DFT (r2SCAN) run on Hf2GeSiO8 (space group #119), using the Hf2SnSiO8 cell parameters finished: hole effective mass mh* harmonically averaged over directions = 2.577 m_e
DFT-PBE run on BaSrHf2O6 (space group #25) finished: enthalpy of formation = -3.31 eV atom⁻¹
r2SCAN+rVV10 run on rocksalt vanadium(IV) carbide (space group #225) finished: volume = 8.9 Å^3/atom; vs measured: volume 9.14 Å³/atom (diffraction)
DFT-PBE run on AgCdInSb2 (space group #36), under biaxial strain of +1% in the (001) plane finished: density of states N(E) averaged over approximately EF ± 0.2 eV = 0.382 states/eV per atom, strain energy Es = 1.172 meV atom⁻¹, average in-plane stress (σxx + σyy)/2 (tensile > 0) = 0.733 GPa
GLLB-SC run on B1 lithium chloride, at p = 3 GPa finished: effective mass of electrons = 0.47 m_e
DFT-PBEsol run on SbNbAs2I2 (space group #44) finished: volume = 30.0 Å^3/atom
DFT-PBE run on Ga3TeSeS, sheet finished: computed E_gap = 1.75 eV
GFN1-xTB (tight binding) run on InGa6AlN8 (space group Pm) finished: volume = 13.4 Å^3/atom
GFN1-xTB (tight binding) run on ordered GaAs0.8Sb0.2 (space group #8), -1.5% strain applied along the [010] axis finished: volume = 24.8 Å^3/atom
DFT-PBE run on WMo2ReS8 (space group #25), -2.4% strain applied along the [010] axis finished: density of states N(E) averaged over approximately EF ± 0.4 eV = 0.244 states/eV per atom
DFT-PBE run on GaAl4BN6 (space group #156) finished: hole effective mass mh* harmonically averaged over directions = 0.726 m_e
vdW-DF-cx run on V3ReS6Se2 (space group #156) (remark: doubtful: it includes the strain energy of another functional's geometry) finished: enthalpy of formation = -0.83 eV atom⁻¹
GW (G0W0@PBE) run on h-tungstia (space group #191) finished: computed E_gap = 1.11 eV; vs measured: WO3 (hexagonal, P6/mmm): optical gap 3.17 eV (nanostructure, hydrothermal nanosheet film grown with 20% ethanol, UV-Vis Tauc plot)
DFT-PBEsol run on Ba2HfZrO6 (space group #225), under biaxial strain of -1% in the (001) plane finished: crystal density = 7.429 g cm⁻³, average nearest-neighbor distance ⟨dNN⟩ = 2.237 Å, minimum first-shell distance around Ba = 2.921 Å, longest Ba–neighbour distance in the first coordination sphere = 2.943 Å, ε⊥ (normal to the (001) plane) = 0.521 %
DFT-PBEsol run on BaFe2SnO6 (space group #123), at p = 1.5 GPa finished: density of states N(E) averaged over approximately EF ± 0.2 eV = 0.362 states/eV per atom, spin polarisation near the Fermi level = 10.18 %, largest on-site spin moment = 2.587 μB
PET-OMat-S (machine-learned potential) run on TiFe (space group Pm-3m), +3.6% biaxial strain in the (001) plane finished: wavenumber of the lowest-lying optical phonon at the Brillouin zone centre (negative if imaginary) = 206.5 cm-1